Calculations on LaI₂ [I4/mmm] with r2SCAN+rVV10 yield a volume per atom of 36.1 Å³ per atom. When it is measured, the volume is 35.81 Å³/atom (diffraction).
Calculations on ScBeCH [P3m1] with r²SCAN yield a volume per atom of 8.0 Å³ per atom.
Calculations on ThCr2Si2-type TbIr₂Si₂ with r²SCAN yield a volume per atom of 16.4 Å³ per atom. Measurements on it find a volume of 16.22 Å³/atom (diffraction).
With PBE, we obtain for ThAuSi [P6̄m2] a volume per atom of 22.3 Å³ per atom. Measurements on it find a volume of 21.81 Å³/atom (diffraction).
Calculations on Th₂SnSi₃ [Imm2] with r2SCAN+rVV10 yield a volume per atom of 22.9 Å³ per atom.
With r²SCAN, we obtain for Ni₄HgB₄ [Pmmn] a volume per atom of 9.5 Å³ per atom.
Calculations on RbMoO2(AsO4) [Fddd] with r²SCAN yield a volume per atom of 16.1 Å³ per atom.
Calculations on NdMgSnSb [P4/nmm] with r²SCAN yield a volume per atom of 26.9 Å³ per atom.
With r²SCAN, we obtain for IrGaSn [Cmce] a volume per atom of 18.6 Å³ per atom.
Calculations on cadmium thiogallate (CdGa₂S₄) with r²SCAN yield a volume per atom of 22.9 Å³ per atom. As measured, CdGa2S4 (I-4) has a volume of 22.37 Å³/atom (diffraction).
Calculations on LiNiN [Pmma] with r2SCAN+rVV10 yield a volume per atom of 10.6 Å³ per atom.
Calculations on 2M-WS₂ with r2SCAN+D4 yield a volume per atom of 18.4 Å³ per atom. Experimentally, WS2 (R3m) has a volume of 17.74 Å³/atom (diffraction).
With PBE, we obtain for OsAl₃ [P6₃/mmc] a volume per atom of 15.7 Å³ per atom.
Calculations on Nd₂Re₃Si₅ [P4/mnc] with r²SCAN yield a volume per atom of 17.3 Å³ per atom. As measured, it has a volume of 17.10 Å³/atom (diffraction).
Calculations on NaTa(BO₃)₂ [R3̄] with r²SCAN yield a volume per atom of 10.9 Å³ per atom.
Calculations on LaTc₂B₂ [Fddd] with r²SCAN yield a volume per atom of 15.7 Å³ per atom.